{"compound": "SnGe₂SeTe₂", "space_group": "Imm2, no. 44", "system": "(001) plane strained biaxially by +1.2%", "method": "DFT-PBE", "volume [Å³/atom]": 28.8}
{"compound": "ZrSiC₂", "space_group": "R3m, no. 160", "system": "(0001) plane strained biaxially by +3.6%", "method": "PET-MAD-S 1.6 (machine-learned potential)", "volume [Å³/atom]": 14.1}
{"compound": "NiPdSn₈", "space_group": "C222, no. 21", "method": "DFT-PBEsol", "formation energy [eV/atom]": -0.23}
{"compound": "Li4ZnCd3As4", "space_group": "P-43m", "system": "at 6 GPa", "method": "WC", "calculated smallest direct gap [eV]": 0.415}
{"compound": "L12-ordered Fe₃Pd", "system": "under a pressure of 3 GPa, starting symmetry P4/mmm", "experiment": "Fe3Pd (Pm-3m) at ambient pressure: volume 13.91 Å³/atom (diffraction)", "method": "MEAM (force field)", "volume [Å³/atom]": 12.5}
{"compound": "Ge2Si", "space_group": "I4/mmm", "method": "DFT-r2SCAN", "formation energy [eV/atom]": 0.62}
{"compound": "BaPdZnAs₂", "space_group": "C2/m, no. 12", "system": "(001) plane strained biaxially by +2.4%", "method": "DFT-PBE", "volume [Å³/atom]": 23.5}
{"compound": "GaSn₂N", "space_group": "P6₃/mmc, no. 194", "method": "DFT-PBE", "volume [Å³/atom]": 19.7}
{"compound": "KBiHf₂O₆", "space_group": "P4/mmm, no. 123", "method": "HSE03", "calculated smallest direct gap [eV]": 3.941}
{"compound": "ordered In₀.₂₅Ga₀.₇₅S", "space_group": "P3m1, no. 156", "method": "r2SCAN+D3(BJ)", "hole mass (harmonic mean over directions) [m_e]": 0.456}
{"compound": "Sr2CaO3", "space_group": "P-3m1", "system": "-2.4% biaxial strain in the (0001) plane", "method": "DFT-PBE", "static dielectric constant": 17.4}
{"compound": "Nd₂Fe₂Al", "space_group": "Cmce, no. 64", "method": "DFT-PBE", "lattice constant a [Å]": 5.311, "lattice constant b [Å]": 9.872, "lattice constant c [Å]": 7.930}